Benchmark for C3H4I2O2 (P21/c)

Volume: measured: 16.35 Å³/atom (130 K, diffraction) | calculated: r²SCAN+D3(BJ) 16.28 Å³/atom; HSE06+D3 16.95 Å³/atom; r²SCAN+D3(BJ)-ATM 16.42 Å³/atom; rVV10 16 Å³/atom